DFT results

| Formula | Symmetry | System | Functional | Remark | Result | experimental value |
|---|---|---|---|---|---|---|
| tetragonal PtSr3O4 | I4/mmm | - | DFT-PBEsol | without LO-TO splitting | highest optical phonon frequency at Γ 685 cm-1 | - |
| tetragonal ordered ZrVSn0.75Ge0.25 | I4mm | - | optPBE-vdW | - | ΔE_f -0.35 eV atom⁻¹ | - |
| monoclinic ordered Cd0.25Zn0.75Se0.5Te0.5 | Pm | -3.6% (010) biaxial strain | DFT-PBEsol | - | E_strained − E_unstrained 20.85 meV atom⁻¹; half-trace of the in-plane stress tensor (compression negative) -3.498 GPa | - |
| Mg2In | Pmmn | - | DFT (LDA) | - | atomic volume 22.4 Å3/atom | - |
| tetragonal SnZn2AuSr | I4mm | - | DFT-HSE06 | - | lowest zone-center optical phonon frequency (negative if imaginary) 45.48 cm-1 | - |
| cubic CuCsFr2F6 | Fm-3m | - | LAK | - | largest local spin magnetic moment μ_spin 1.191 Bohr magnetons | - |
| Al4PAs2Sb | R3m | - | DFT-PBEsol | - | average electron effective mass 0.33 m0 | - |
| orthorhombic ordered Al0.5In0.25Ga0.25P0.25Sb0.75 | Amm2 | - | DFT (LDA) | - | lowest zone-center optical phonon frequency (negative if imaginary) 29.74 cm-1 | - |
| zircon-type LuPO4 | - | - | PET-OMAD-S (machine-learned potential) | - | single-crystal elastic constant C44 51.26 GPa; Poisson's ratio ν_H in the Hill approximation 0.253; speed of sound (longitudinal, polycrystalline) 5.705 km/s; transverse acoustic velocity v_T in polycrystalline form 3.280 km/s; Debye temperature from elastic constants 477.5 K | C44 84.6 GPa (Brillouin scattering), Poisson's ratio 0.31 (Hill average of elastic constants measured by Brillouin scattering), longitudinal speed of sound 6.396 km/s (single crystal, Hill average of earlier measured single-crystal elastic constants), transverse speed of sound 3.35 km/s (as a Hill average, from the elastic constants), Debye temperature 495 K (as a Hill average, from the elastic constants) |
| cubic GaCdRhIr | F-43m | - | MS2 | - | mean density of states in a window of roughly ±0.2 eV centred on E_F 0.290 states/eV per atom; mean Fermi speed 7.952 10⁵ m/s | - |
| trigonal ordered TiSSe0.5Te0.5 | P3m1 | - | BEEF-vdW | - | lowest zone-center optical phonon frequency (negative if imaginary) 24.35 cm-1 | - |
| triclinic V2CuO6 | P-1 | ε_[001] = -0.5%, uniaxial | DFT-r2SCAN | - | largest local spin magnetic moment μ_spin 0.662 Bohr magnetons; E_strained − E_unstrained 0.108 meV atom⁻¹; uniaxial stress (+ tensile, − compressive) -0.305 GPa | V2CuO6 (P-1): ordered moment 0.72 μB (for Cu, assuming one of two possible magnetic structures, extrapolated to 0 K, by neutron diffraction, on a powder) |
| layered RhLiO2 | - | - | GLLB-SC | - | calculated minimum direct band gap 2.808 eV | - |
| rhombohedral ordered PbHgSe0.5Te1.5 | R-3m | - | MACE-MPA-0 (machine-learned potential) | - | ΔE_f -0.21 eV atom⁻¹ | - |
| rhombohedral Pb3Si4 | R-3m | - | DFT-r2SCAN | - | mean density of states in a window of roughly ±0.4 eV centred on E_F 0.112 states/eV per atom | - |
| rhombohedral AgCaTeI | R-3m | - | r2SCAN+D3(BJ) | - | hole eff. mass (directional harmonic avg.) 0.567 m0 | - |